GGA-PBE predicts that InTaO4 in P-4m2, #115 has a formation energy per atom of -2.22 eV/atom. LAK predicts that HfW2VO8 in P-4m2 has a computed band gap of 0.00 eV. LAK gives Ag3In3Sn2 in Pmm2, #25 (under 4 GPa) a V/N of 23.8 Å³ per atom. GGA-PBE gives RhRu2Ni in P3m1 a V/N of 13.3 Å³ per atom. DFT-LDA predicts that Fe7Co in Cmmm, #65 (sheared by +3.6% between the [010] and [001] axes) has an electronic DOS in a window of about ±0.2 eV centered on the Fermi energy of 0.974 states/eV per atom, a spin polarization ratio near the Fermi energy of 16.15 % and a largest single-site spin moment (m_max) of 2.453 Bohr magnetons. GGA-PBEsol gives Pd5InAs in P4/mmm (+3% biaxial strain in the (001) plane) an electronic DOS in a window of about ±0.2 eV centered on the Fermi energy of 0.202 states/eV per atom, an energy difference ΔE with respect to the unstrained lattice of 19.24 meV atom⁻¹ and an average of the two in-plane principal stresses (tension taken as positive) of 6.110 GPa. r²SCAN gives KCoP2O7 in P-1, #2 a largest single-site spin moment (m_max) of 3.060 Bohr magnetons. GGA-PBEsol gives NaNiS2 in C2/c, #15 a formation energy per atom of -0.54 eV/atom. GFN1-xTB (tight binding) predicts that Ge2Si in Pmn21 has a computed band gap of 0.27 eV. Measurements on TiS2 (C2/m) find a volume of 39.12 Å³/atom (diffraction). GFN1-xTB (tight binding) predicts that cubic TiS2 has a V/N of 18.8 Å³ per atom. PBE+U gives Mg2VAs2O9 in I4cm, #108 a largest single-site spin moment (m_max) of 1.090 Bohr magnetons. TPSS gives RuNiAl2 in P4mm, #99 (uniaxial strain ∥ [001]: +1%) a computed band gap of 0.00 eV. SCAN predicts that NiAs-type VS has an electronic DOS in a window of about ±0.2 eV centered on the Fermi energy of 0.729 states/eV per atom and a mean magnitude of the group velocity on the Fermi surface of 3.532 10⁵ m/s. GGA-PBEsol gives NaCu4Bi2 in R-3m, #166 a V/N of 19.8 Å³ per atom. r²SCAN predicts that cubic KCdF3 (under 3 GPa) (remark: doubtful) has a harmonic average of the effective mass of holes over crystal directions of 0.966 m₀. HSEsol gives LaPbAlTiO6 in F-43m, #216 (uniaxial strain ∥ [001]: +3%) a computed band gap of 3.67 eV.